DFT results

[PBE0@PBE] Bi1 In1 Se1 Te2, atomically thin sheet: calculated band gap = 1.42 eV
[GFN1-xTB (tight binding)] Mo4S5Se3 in P3m1 (remark: doubtful: it relaxed to a cell whose proportions differ from the given one's by over 8%): calculated band gap = 0.30 eV
[r2SCAN] zinc-blende SiC: calculated band gap = 1.72 eV; vs measured: band gap 2.36 eV (3C, 298 K)
[PBE] Al3Ni2 intermetallic in P4/mmm, no. 123: calculated band gap = 0.00 eV
[WC] Hg1 Se1 Sn2 Te2 in P-3m1, no. 164, ε_biax = -1% in the (0001) plane: calculated band gap = 0.00 eV
[GW (G₀W₀@PBE)] zinc-blende SiGe in F-43m, no. 216, ε_[111] = +2%, uniaxial: calculated band gap = 0.95 eV; vs measured: Si0.5Ge0.5 (alloy, amorphous): optical gap 1.43 eV (film, hydrogenated a-Si,Ge:H, about 50 at.% Ge, magnetron sputtered, Tauc plot)
[PBEsol] GeSb2Se4 in I-4m2: calculated band gap = 0.00 eV
[PBE0@PBE] As1 Ga1 In1 P1 in P-4m2, no. 115, ε_biax = +0.75% in the (001) plane: calculated band gap = 1.80 eV
[r2SCAN] cobalt nickel silicide (CoNiSi4) in P4/mmm, no. 123, ε_[001] = -1%, uniaxial: calculated band gap = 0.00 eV
[r2SCAN] cadmium gallium arsenide (CdGa2As2) in Cmmm, no. 65: calculated band gap = 0.00 eV
[HSE06] cubic CsCdCl3: calculated band gap = 2.86 eV; vs measured: CsCdCl3 (P63/mmc): optical gap 4.75 eV (optical absorption)
[PBE] VSe2, sheet, +3% uniaxial strain along a shortest lattice vector: calculated band gap = 0.00 eV
[HSE06] As2 Ga6 P1 Sb3 in P31m, no. 157: calculated band gap = 0.00 eV
[AM05] Al1 Ga3 P1 Sb3 in P1, no. 1, using the Ga3AlPAs3 cell parameters: calculated band gap = 0.25 eV
[HSE06@PBE] lithium tantalum niobium oxide (Li2TaNbO6) in Fm-3m, no. 225: calculated band gap = 3.78 eV
[WC] gallium aluminum antimonide (Ga2AlSb3) in P3m1, no. 156 (remark: doubtful: the gap is so narrow that the bands may be crossed or inverted): calculated band gap = 0.02 eV